Computed values

In2GaAlO6 [R3]
functional: SevenNet-0+D3(BJ) (machine-learned potential)
mean atomic volume: 10.8 Å3/atom

chalcopyrite AgGaS2 [I-42d], +3% biaxial strain in the (001) plane, other dimensions held
functional: PET-OMat-S (machine-learned potential)
remark: without LO-TO splitting
highest phonon wavenumber at q = 0 (without LO–TO splitting): 308 cm-1
lab value: unstrained AgGaS2 (I-42d): highest zone-centre phonon = 368 cm⁻¹ (a transverse E mode)